Computed values

crystal, symmetry, case, theory, volume [Å³ per atom], experimental value
CsPo, Pbam, -, r²SCAN, 49, -
SrIrIn, Pnma, -, DFT-LDA, 23, -
Fe3AlInSi3, P-1, (001) in-plane biaxial strain of +2%, r²SCAN, 13, -
Ga4In3P5As2, R3m, (0001) in-plane biaxial strain of -1.5%, GGA-PBEsol, 23, -
10H-SiC, P3m1, -, HSE, 10, volume 10.34 Å³/atom (diffraction)
C4H4GaI3N2, P-1, at 6 GPa, rVV10, 15, "C4H4GaI3N2 (P-1) at ambient pressure: volume 19.56 Å³/atom (123 K, diffraction)"
Pd7Cd, Fm-3m, (110) in-plane biaxial strain of +2.4%, GFN1-xTB (tight binding), 16, -
Cu2HgSnS4, I-42m, (001) in-plane biaxial strain of -1%, r²SCAN, 21, -